First-principles data

CaY2Te4 in P2/m, no. 10 by r²SCAN+rVV10 → magnetic moment per atom 0.0 μB/atom
TbCoSn2 in P2_1/m, no. 11 by r²SCAN (remark: 4f moments left out) → magnetic moment per atom 0.0 μB/atom
BaCaSn in Pnma by r²SCAN → magnetic moment per atom 0.0 μB/atom
BaTaO3 in P6_3/mmc, no. 194 by r²SCAN → magnetic moment per atom 0.0 μB/atom
MnNi6Al in P4/mmm, no. 123 by r²SCAN → magnetic moment per atom 0.8 μB/atom; vs expt.: Mn0.5Al0.5Ni3 (alloy, Pm-3m): saturation moment per atom = 0.465 μB (Spontaneous magnetisation extrapolated to 0 K)
ZrWTc2 in Fm-3m by r²SCAN → magnetic moment per atom 0.0 μB/atom
RuAsSe in P2_1/c, no. 14 by r²SCAN → magnetic moment per atom 0.0 μB/atom
HfMoN2 in P4/mmm, no. 123 by r²SCAN → magnetic moment per atom 0.0 μB/atom
NiHf2N2 in P-3m1, no. 164 by r²SCAN (remark: the magnetic order is undecided) → magnetic moment per atom 0.0 μB/atom
In3CrF6 in Pnnm, no. 58 by r²SCAN+U (remark: the magnetic order is undecided) → magnetic moment per atom 0.3 μB/atom
inverse Heusler Mn2RuSi by r²SCAN → magnetic moment per atom 0.5 μB/atom
MgInAlTe4 in I-4 by r²SCAN+rVV10 → magnetic moment per atom 0.0 μB/atom